Computed values

| formula | space group | case | functional | result | experimental value |
|---|---|---|---|---|---|
| orthorhombic Mg₂ZnO₃ | Immm, orthorhombic | under uniaxial strain of +1.6% in the [001] direction, other dimensions fixed | PBEsol | theoretical smallest valence-to-conduction band gap at the same k-point 3.361 eV | - |
| monoclinic In₂BiSbS₂ | Cm, monoclinic | -1% axial strain in the [010] direction | HSE06+D3(BJ) | theoretical smallest valence-to-conduction band gap at the same k-point 1.308 eV; total energy per atom referenced to zero strain 0.351 meV atom⁻¹; σ_uniaxial (tensile > 0) -0.414 GPa | - |
| tetragonal Pb₂MgS₂Se | I4/mmm, tetragonal | - | HSE06 | theoretical smallest valence-to-conduction band gap at the same k-point 1.817 eV | - |
| monoclinic GeCO₂Cl | C2/m, monoclinic | in the PbCO₂Cl lattice | LMBJ | theoretical smallest valence-to-conduction band gap at the same k-point 3.494 eV | - |
| Cd2SSe | P-4m2 | +4.5% biaxial strain in the (110) plane, other dimensions held | GLLB-SC | theoretical smallest valence-to-conduction band gap at the same k-point 1.412 eV | - |
| rhombohedral Ca₂AuO₂Br | R3̄m, rhombohedral | (0001) plane strained biaxially by -3% | DD-RSH-CAM | theoretical smallest valence-to-conduction band gap at the same k-point 4.917 eV | - |
| orthorhombic Al₅PBi₂Sb₂ | Imm2, orthorhombic | - | PBEsol | theoretical smallest valence-to-conduction band gap at the same k-point 0.402 eV | - |
| rhombohedral K₄CdAs₂ | R3̄m, rhombohedral | at p = 4 GPa | LAK | theoretical smallest valence-to-conduction band gap at the same k-point 1.460 eV | - |
| tetragonal BCl | P4₂/nmc, tetragonal | at p = 1 GPa | r2SCAN | theoretical smallest valence-to-conduction band gap at the same k-point 3.483 eV | - |
| wurtzite GaP | P6₃mc, hexagonal | (101̄0) plane strained biaxially by +1.5% | optB88-vdW | theoretical smallest valence-to-conduction band gap at the same k-point 1.192 eV | GaP (P63mc): band gap = 2.19 eV (nanostructure, film, 10 K, photoluminescence excitation) |
| tetragonal LiHg₂AlSe₄ | I4̄, tetragonal | - | HSE06 | theoretical smallest valence-to-conduction band gap at the same k-point 1.833 eV | - |
| rhombohedral Zn₅S₃SeTe | R3m, rhombohedral | (101̄0) plane strained biaxially by +1.5% | HSE12s | theoretical smallest valence-to-conduction band gap at the same k-point 1.010 eV; total energy per atom referenced to zero strain 3.749 meV atom⁻¹; average in-plane normal stress (+ tensile, − compressive) 1.770 GPa | - |
| tetragonal AgHg₂GaTe₄ | I4̄2m, tetragonal | in the AgCd₂GaTe₄ lattice | HSE06 | theoretical smallest valence-to-conduction band gap at the same k-point 0.560 eV | - |
| rhombohedral ZnHfO₃ | R3c, rhombohedral | - | WC | theoretical smallest valence-to-conduction band gap at the same k-point 3.494 eV | - |
| TlAuI2 | C2/m | -0.5% uniaxial strain along [001] | HSE06 | theoretical smallest valence-to-conduction band gap at the same k-point 2.957 eV | - |
| monoclinic BaNb₂O₆ | C2/m, monoclinic | -0.8% axial strain in the [001] direction | rev-vdW-DF2 | theoretical smallest valence-to-conduction band gap at the same k-point 3.603 eV | unstrained BaNb2O6 (C2221): band gap = 3.84 eV (powder, diffuse reflectance) |